DFT results

tetragonal Hg₂PoTe (P4/mmm), +2% strain applied along the [110] axis by LDA → calculated energy band gap 0.00 eV
orthorhombic V-Ir compound V₅Ir (Cmmm), (100) in-plane biaxial strain of +1.5% by r2SCAN → D(E) averaged from about 0.2 eV below to about 0.2 eV above E_F 0.800 states/eV per atom, average in-plane normal stress (+ tensile, − compressive) 4.033 GPa
AlB2-type CrB2 (P6/mmm), +3% biaxial strain in the (0001) plane by r2SCAN → calculated energy band gap 0.00 eV; vs experiment: unstrained CrB2 (P6/mmm): band gap 0 eV (a metal, no gap)
Sc2S2Te (Immm) by r2SCAN → hole eff. mass (directional harmonic avg.) 0.292 m0